First-principles data

| formula | symmetry | case | experimental value | method | result |
|---|---|---|---|---|---|
| MgAs2O6 | P42/mnm | - | - | r²SCAN | magnetic moment per atom 0.00 μB/atom |
| Nb1 Te4 Ti4 | I4/m | - | - | r²SCAN | mass per unit volume 6.68 g/cm³; formation energy with respect to competing phases -51 meV atom⁻¹; E_coh 4.58 eV per atom; total density of states (TDOS) at E_F 0.63 per eV per atom |
| Cl6 Er1 Na3 | P-3c1 | element: Na, temperature: 600, vacancies: 2 | - | PET-OMat corrected by r2SCAN, by classical dynamics | log10 of the Na tracer diffusion coefficient (or its upper bound) at 600 K with 2% Na vacancies, from MD with a DFT-corrected potential -5.44 cm²/s; log₁₀ Na-ion conductivity (or upper bound) at 600 K with 2% Na vacancies from MD with a DFT-corrected potential -0.51 S/cm; activation energy of sodium self-diffusion with 2% vacancies on the sodium sublattice from molecular dynamics with a DFT-corrected interatomic potential 0.49 eV |
| O5 Pr2 S2 Ti2 | I4/mmm | - | - | HSE06 | mass per unit volume 5.01 g/cm³; formation energy with respect to competing phases -17 meV atom⁻¹ |
| I1 Rh1 Te1 | P3m1 | - | - | r2SCAN+rVV10 | enthalpy of formation -0.40 eV per atom |
| Ag4 Ba4 H2 Pd9 | R-3m | - | - | r²SCAN | magnetic moment per atom 0.00 μB/atom |
| TlSnCl3 (thallium tin trichloride) | Pnma | - | - | r2SCAN+rVV10 | cell volume per atom 28.0 Å3/atom |
| H2N-Si-Si(O)-OH dimer configuration at ε = +0.5% | - | - | - | PBE | combined strain and steric hindrance energy 0.76 eV per dimer |
| BaAcPd2P2 | P21 | - | - | r²SCAN | magnetic moment per atom 0.00 μB/atom |
| AgCuZnI4 | I-4 | (001) surface | - | the study of adsorption in HSE06+D4 (starting from r2SCAN's structures) | CO adsorption energy (HSE06+D4) -0.71 eV |
| H1 N4 Ta3 | R-3m | - | - | r2SCAN+rVV10 | enthalpy of formation -0.95 eV per atom |
| SmScO3 (samarium scandate) | R-3c | - | SmScO3 (Pnma): volume = 12.70 Å³/atom (diffraction) | r²SCAN | cell volume per atom 12.7 Å3/atom |
| As2 Cu1 La1 | Fmm2 | - | - | r²SCAN | cell volume per atom 20.9 Å3/atom |
| Ba5B2O2N4 | I4/mmm | - | - | r²SCAN | magnetic moment per atom 0.00 μB/atom |
| monoclinic GaAlO3 | C2/m | - | GaAlO3 (alloy, R-3c): band gap = 6.45 eV (film, XPS energy-loss onset) | HSE06 | calculated bandgap 5.11 eV |
| TaOCl2 | C2/m | (100) surface | - | HSE06, with the vacuum from r2SCAN+rVV10 | IP (HSE06) 6.37 eV; hybrid-functional (HSE06) electron affinity at the most stable facet 4.54 eV |
| Na1 Si1 Y1 | Cmcm | - | - | r2SCAN+rVV10 | magnetic moment per atom 0.08 μB/atom |
| Al1 Be1 C2 Sc1 | P2/m | - | - | r²SCAN | cell volume per atom 10.4 Å3/atom |
| Zr2Ru3Sb2 | R3m | - | - | r2SCAN+rVV10 | cell volume per atom 18.2 Å3/atom |
| Ac3SbSe3 | C2 | - | - | an optimally tuned hybrid with spin-orbit coupling | calculated bandgap 1.17 eV |
| SnS, doped with 10^18.8 cm⁻³ Na, grown at 300 °C with anion share 0.7 | - | - | - | VASP (PBEsol with hybrid band edges) | log10 of the p-type carrier density in 1/cm³ 18.80; acceptor ionization energy 0.00140 eV; solute supersaturation Δμ -0.179 eV |
| B2 Mo1 P4 (11-20) surface | R3m | - | - | r²SCAN | IP 4.85 eV |
| F4 Ga1 Tl1 | C2/c | - | - | r2SCAN+rVV10 | self-trapped hole (STH) binding energy 0.99 eV; STH level depth 2.44 eV; hole polaron hopping barrier 0.17 eV |
| ZnO | F-43m | (110) surface | ZnO (P63mc): ionisation energy = 7.7 eV (hole-blocking layer, quoted as HOMO level), electron affinity = 4.45 eV | band alignment in G0W0 (on r2SCAN's bands) | E_vac − E_VBM at the G0W0 level 7.48 eV; depth of the G0W0 conduction band minimum below the vacuum level at the most stable surface 4.72 eV |
| AlIn3Sb4 at a strain of −1.3% | - | - | - | golden rule with model ε(q) on k·p from HSE with spin-orbit coupling, exact exchange interpolated by composition | log10 of the direct electron Auger coefficient C_n -28.37 cm⁶/s; log10 of the direct Auger recombination coefficient for holes -28.49 cm⁶/s |
| Be3 Ca1 O4 | Ama2 | - | - | DD-r2SCANH | DD-r2SCANH minimum direct gap minus fundamental gap 0.27 eV |
| Ag2 As2 Ba1 | I4/mmm | - | - | PBE | enthalpy of formation -0.50 eV per atom |
| Ba1 Sb1 Sc2 | Cmcm | - | - | r2SCAN+rVV10 | enthalpy of formation -0.73 eV per atom |
| Cs8 O9 Sb2 | P-1 | - | - | PBE | cell volume per atom 28.3 Å3/atom |
| Ce4 H7 N7 | Pm | - | - | PBEsol | calculated bandgap 1.24 eV |
| Cu1 Zn4 | P3m1 | - | - | r²SCAN | cell volume per atom 13.4 Å3/atom |
| Ba1 Cu1 Si1 Sr1 | Pmmn | - | - | r²SCAN | enthalpy of formation -0.29 eV per atom |